Computed values

Calculations on Ni4Mn3Fe [I4/mmm] with PET-OMat-S (machine-learned potential) (remark: doubtful: it relaxed to a cell whose proportions differ from the given one's by over 8%) yield a volume of 12 Å³/atom.
Calculations on Nb4CoIr3Pb4 [P-43m] with HISS yield a volume of 20 Å³/atom.
With HSE06, we obtain for Cd2ZnSSe2 [Cmc2_1] a volume of 26 Å³/atom.
Calculations on In3BiTe [P2_1/m] with PET-MAD-S 1.6 (machine-learned potential) (remark: doubtful: it relaxed to a cell whose proportions differ from the given one's by over 8%) yield a volume of 34 Å³/atom.
With PBEsol, we obtain for Ba2Pt2Ga2SnPbGe2 [C2] a volume of 23 Å³/atom.
With PBEsol, we obtain for SnGe2SiSeS7 [P1] a volume of 25 Å³/atom.
Calculations on PdAu8 [I4/mmm] with r2SCAN yield a volume of 17 Å³/atom.
With PBEsol, we obtain for KNaEuNbO5 [P4/nmm] a volume of 15 Å³/atom.
Calculations on Ba4Sr4Si3Ge [P-43m] with HSE06 yield a volume of 40 Å³/atom.
Calculations on Sr4Pb4S4TeSe3 [R3m] with PBEsol yield a volume of 28 Å³/atom.
With PBEsol, we obtain for Zn3Se2Te [P63mc] a volume of 24 Å³/atom.
With HSE06, we obtain for TaNi2Al3 [P4/mmm] a volume of 13 Å³/atom.
Calculations on HfZrTaSe6 [Cm] with r²SCAN+rVV10 yield a volume of 24 Å³/atom.
With r²SCAN+D3(BJ), we obtain for In2TeS [R3m] a volume of 31 Å³/atom.
Calculations on MoWNi4Si6 [Pm] with BLYP yield a volume of 14 Å³/atom.
Calculations on CrWB2 [I4_1md] with BEEF-vdW yield a volume of 9 Å³/atom.
Calculations on CaMgY2O8 [Cm] with MACE-MPA-0 (machine-learned potential) yield a volume of 14 Å³/atom.
In the lab, TaSn2 (Fddd) shows a volume of 22.04 Å³/atom (diffraction). Calculations on TaSn2 [I4/mcm] with PBEsol yield a volume of 22 Å³/atom.
Measurements on HoH2O2Cl (P21/m) find a volume of 11.86 Å³/atom (140 K, diffraction). With mBEEF, we obtain for HoH2O2Cl [P2_1/m] a volume of 12 Å³/atom.
With r2SCAN, we obtain for NiCu4 [I4/m] a volume of 11 Å³/atom.
With PET-OMat-S (machine-learned potential), we obtain for IrTe5 [C2/m] a volume of 29 Å³/atom.
With MACE-MPA-0 (machine-learned potential), we obtain for Mn6WCr [Amm2] a volume of 12 Å³/atom.
Calculations on Ag5Cu4 [Fmm2] with PET-OMat-S (machine-learned potential) yield a volume of 15 Å³/atom.
With HSE06, we obtain for MgCd2Hg2S5 [I-4m2] a volume of 25 Å³/atom.